Benchmark for Er2Au2Sn (P42/mnm)

### Volume
| source | value | notes |
|---|---|---|
| r²SCAN | 22.53 Å³/atom | calculated |
| lab | 22.39 Å³/atom | diffraction |